Computed values

compound & space group & system & method & remark & result & experimental value \\
\hline
Zr2InC MAX phase & P63/mmc & - & mBEEF & - & electronic DOS in a window of about ±0.2 eV centered on the Fermi energy 0.263 states/eV per atom & - \\
CdHfN2 & R-3m & -0.8% biaxial strain in the (0001) plane & DFT (r2SCAN) & without LO-TO splitting & maximum zone-center phonon frequency (no LO-TO splitting) 624 cm^-1 & - \\
L12 zirconium trialuminide & - & - & WC & - & cell volume per atom 16.9 Å3/atom & ZrAl3 (I4/mmm): volume 17.28 Å³/atom (diffraction) \\
ordered Ba$_{0.5}$Ca$_{2.5}$SrTa$_{2}$O$_{9}$ & #174 & - & MACE-MPA-0 (machine-learned potential) & - & enthalpy of formation -3.19 eV/atom & - \\
BAl$_{2}$N$_{3}$ & #44 & - & DFT-PBEsol & - & cell volume per atom 8.8 Å3/atom & - \\
platinum(IV) sulfide & #166 & under biaxial strain of -2.4% in the (0001) plane & HSE06+D3(BJ) & - & calculated direct gap E$_{g}$,dir 1.854 eV & - \\
Ta2WSi6 & C222 & - & hybrid DFT (HSE06) & - & electronic DOS in a window of about ±0.2 eV centered on the Fermi energy 0.181 states/eV per atom & - \\
Ca$_{6}$Te$_{2}$S$_{3}$Se & #5 & - & hybrid DFT (HSE06) & - & calculated band-gap energy 2.60 eV & - \\
PdTaNbS$_{4}$Se$_{2}$ & #8 & - & rev-vdW-DF2 & - & electronic DOS in a window of about ±0.4 eV centered on the Fermi energy 0.170 states/eV per atom; formation energy referenced to the C2/m phases of PdTa$_{2}$S$_{4}$Se$_{2}$ and PdNb$_{2}$S$_{4}$Se$_{2}$ -0.240 meV atom⁻¹ & - \\
SnPbGe$_{3}$Si$_{3}$ & #6 & - & HISS & - & cell volume per atom 24.6 Å3/atom & - \\
Ti$_{2}$HfBi & #123 & - & hybrid DFT (HSE06) & - & elastic tensor component C$_{13}$ 75.12 GPa; elastic tensor component C$_{33}$ 191.9 GPa; elastic tensor component C$_{44}$ 84.73 GPa; Poisson's ratio (Voigt–Reuss–Hill average) 0.285 & - \\
InPbS3 & P-31m & - & HSE06+D3(BJ) & - & calculated band-gap energy 0.56 eV & - \\
La$_{2}$Ir$_{2}$Au & #71 & - & SCAN & - & calculated band-gap energy 0.00 eV & - \\
Sr$_{2}$Ga$_{2}$Al & #71 & - & DFT-PBEsol & without LO-TO splitting & maximum zone-center phonon frequency (no LO-TO splitting) 336 cm^-1 & - \\
BAl$_{3}$Sb$_{4}$ & #115 & - & DFT-PBEsol & - & cell volume per atom 26.3 Å3/atom & - \\
LaMoN$_{3}$ & #26 & - & DFT-PBEsol & doubtful: it relaxed to a cell whose proportions differ from the given one's by over 8% & enthalpy of formation -1.01 eV/atom & - \\